Calculated properties

We ran rVV10 on SnIn4Se7 (P-3m1) and found that its average volume per atom is 27 Å³ per atom.
We ran PET-OMat-S (machine-learned potential) on Ti3NbZn2 (P4/mmm) and found that its shear modulus (VRH average) is 33.38 GPa, its Young's modulus E in the Hill approximation is 91.09 GPa, its elastic tensor component C11 is 132.3 GPa, its elastic tensor component C12 is 118.0 GPa, its elastic tensor component C13 is 97.30 GPa and its elastic tensor component C33 is 125.0 GPa.
When YInSc2Al2N6 (Cm) is calculated with GGA-PBEsol, the bulk modulus B is 201 GPa.
We ran r²SCAN on Ba2SrO3 (Immm) (under uniaxial strain of -3% in the [010] direction) and found that its average volume per atom is 20 Å³ per atom.
When epsilon1-Cu3Ge (Pmmn) is calculated with PBEsol+D3(BJ), the D(E) averaged from about 0.2 eV below to about 0.2 eV above EF is 0.276 states/eV per atom.
When Zr2TiMnAl3 (P6mm) is calculated with mBEEF (remark: doubtful), the magnetic moment is 0.3 μ_B/atom.
When Pd2InGaSn2 (P-4m2) is calculated with AM05, the D(E) averaged from about 0.4 eV below to about 0.4 eV above EF is 0.369 states/eV per atom and the mixing energy relative to PdInSn and PdGaSn in the F-43m structure is 7.405 meV/atom.
We ran HSE06 on CsRbK2I4 (P2/m) and found that its calculated minimum direct band gap is 4.833 eV.
We ran r2SCAN+SOC on AgInSiSe4 (I-4) and found that its CBM effective mass is 0.20 m_0.
When Pt5S3Se5Te2 (P3m1) (pressure: 8 GPa) is calculated with optB88-vdW, the average volume per atom is 19 Å³ per atom.
When Mg2CdO3 (P-3m1) (-1.6% biaxial strain in the (10-10) plane) is calculated with r²SCAN (remark: without LO-TO splitting), the highest-frequency Γ mode without LO–TO splitting is 617 cm-1.
When MoAs2 (C2/m) (C2 starting geometry) is calculated with PET-OMAD-S (machine-learned potential) (remark: without LO-TO splitting), the highest-frequency Γ mode without LO–TO splitting is 295 cm-1.
We ran r2SCAN+SOC on Ba2Lu2Ag2SeS5 (Cm) and found that its hole conductivity effective mass (directional harmonic mean) is 0.564 m_0.
We ran r²SCAN on Cu5Ge (R32) (+2.4% (0001) biaxial strain) and found that its D(E) averaged from about 0.2 eV below to about 0.2 eV above EF is 0.302 states/eV per atom, its E_strained − E_unstrained is 10.74 meV/atom and its mean in-plane stress (negative in compression) is 5.553 GPa.
We ran r²SCAN on In2Ga2AlN5 (I-4m2) and found that its hole conductivity effective mass (directional harmonic mean) is 0.327 m_0.
We ran HSE06 on TiO2-II and found that its calculated band gap is 4.2 eV. In the lab, TiO2 (Pbcn) shows a band gap of 3.18 eV (powder, nanostructure, valence-loss EELS and UV-VIS diffuse reflectance).
When Ta3Ru (Immm) is calculated with GGA-PBEsol, the electron-phonon mass enhancement parameter λ is 0.368 and the electron mean free path (EMFP) at 300 K is 10.21 nm.
We ran PET-MAD-S 1.6 (machine-learned potential) on Mg2GaAsN4 (Pmn21) and found that its shear modulus (VRH average) is 84.49 GPa, its Young's modulus E in the Hill approximation is 213.3 GPa, its maximum zone-centre phonon frequency ω_max of the modelled cell is 793.7 cm-1, its VRH Poisson's ratio is 0.262, its longitudinal wave velocity of the polycrystalline aggregate is 7.731 km/s and its transverse elastic wave velocity in the polycrystal is 4.389 km/s.
We ran B3LYP on Ba3SrAsSe2I (Pm) and found that its bulk modulus B is 30 GPa.
When Zr4AgZn (P4/mmm) is calculated with r²SCAN, the D(E) averaged from about 0.2 eV below to about 0.2 eV above EF is 0.761 states/eV per atom, the ħω_p (directional average) is 3.332 eV, the intraband plasma energy for polarisation parallel to the basal plane is 3.511 eV, the ħω_p,c is 2.941 eV, the orientation-averaged ρλ product is 15.49 10⁻¹⁶ Ω m² and the resistivity–mean free path product in the basal plane is 13.96 10⁻¹⁶ Ω m².
When CuPdAu7 (P312) is calculated with GGA-PBEsol, the D(E) averaged from about 0.4 eV below to about 0.4 eV above EF is 0.318 states/eV per atom, the shear modulus (VRH average) is 29.37 GPa, the Young's modulus E in the Hill approximation is 83.46 GPa, the maximum zone-centre phonon frequency ω_max of the modelled cell is 178.1 cm-1, the mixing energy relative to Pd2Au7 and Cu2Au7 in the P-31m structure is -4.912 meV/atom and the VRH Poisson's ratio is 0.421.
When ordered ZnSe0.625Te0.375 (P3m1) is calculated with r2SCAN+D3(BJ), the calculated band gap is 1.0 eV.
We ran GGA-PBEsol on MgZr2Au3 (P4/mmm) and found that its lowest optical phonon frequency at Γ (imaginary shown as negative) is 59.26 cm-1.
When Ti6AuPd (Pm-3) is calculated with r2SCAN+SOC, the E_form is -0.4 eV/atom.
When Sc2RuIn (P4/mmm) is calculated with BLYP, the calculated band gap is 0.0 eV.
When CdGa4Bi4Te (R3m) is calculated with MACE-MPA-0 (machine-learned potential) (remark: without LO-TO splitting), the highest-frequency Γ mode without LO–TO splitting is 175 cm-1.
We ran GGA-PBEsol on Cs2MgI2Cl2 (I4/mmm) and found that its elastic tensor component C44 is 3.06 GPa, its maximum zone-centre phonon frequency ω_max of the modelled cell is 222.9 cm-1, its mixing energy relative to Cs2MgCl4 and Cs2MgI4 in the I4/mmm structure is -11.81 meV/atom, its VRH Poisson's ratio is 0.304, its longitudinal wave velocity of the polycrystalline aggregate is 2.540 km/s and its transverse elastic wave velocity in the polycrystal is 1.347 km/s.
When Lu3InS (Pm-3m) is calculated with LAK, the E_form is -0.8 eV/atom.
We ran LDA on LiKSTe4 (I-4) (remark: doubtful: it includes the strain energy of another functional's geometry) and found that its E_form is -0.1 eV/atom.
When CaSnSe2 (R-3m) is calculated with HSE12, the calculated band gap is 1.7 eV.
We ran r²SCAN on NaNiO2 (P21/c) (remark: without LO-TO splitting) and found that its highest-frequency Γ mode without LO–TO splitting is 585 cm-1.
When CdGeO3 (R-3c) is calculated with GGA-PBEsol, the CBM effective mass is 0.18 m_0.